Calculated properties

With GGA-PBE, we obtain for TiInO3 (R3c) an average volume per atom of 12 A^3/atom.
Calculations on Zr<sub>2</sub>VN<sub>3</sub> (P-3m1) with PET-OMAD-S (machine-learned potential) yield an average volume per atom of 11 A^3/atom.
With GGA-PBEsol, we obtain for La<sub>4</sub>N<sub>3</sub>H<sub>3</sub> (P2/m) an average volume per atom of 17 A^3/atom.
Calculations on HfSSe (P3m1) with PET-MAD-S 1.6+D3(BJ) (machine-learned potential) yield an average volume per atom of 24 A^3/atom.
When BiSeI (Pnma) is measured, the volume is 32.34 Å³/atom (293 K, diffraction). Calculations on bismuth selenoiodide (Pnma) with MACE-MPA-0 (machine-learned potential) yield an average volume per atom of 38 A^3/atom.
In the lab, Ag (Fm-3m) shows a volume of 17.05 Å³/atom (293 K, diffraction). Calculations on silver (Fm-3m) with LDA yield an average volume per atom of 16 A^3/atom.
With GGA-PBE, we obtain for iron palladium (R-3m) an average volume per atom of 14 A^3/atom.
Experimentally, GeO2 (P42/mnm) has a volume of 9.21 Å³/atom (diffraction). Calculations on beta-quartz germanium dioxide with SevenNet-l3i5+D3(BJ) (machine-learned potential) yield an average volume per atom of 17 A^3/atom.
Calculations on Sc3AlN4 (P-43m) with GGA-PBE yield an average volume per atom of 14 A^3/atom.
Calculations on SnGeS<sub>2</sub> (Pmc2<sub>1</sub>) with LDA yield an average volume per atom of 21 A^3/atom.
When Nb2O5 (C2/c) is measured, the volume is 11.91 Å³/atom (diffraction). Calculations on niobium pentoxide (C2/m) with LDA (remark: doubtful: it relaxed to a cell whose proportions differ from the given one's by over 8%) yield an average volume per atom of 16 A^3/atom.
When K3Bi (P63/mmc) is measured, the volume is 45.17 Å³/atom (diffraction). With PBE+D3, we obtain for cubic potassium bismuthide an average volume per atom of 40 A^3/atom.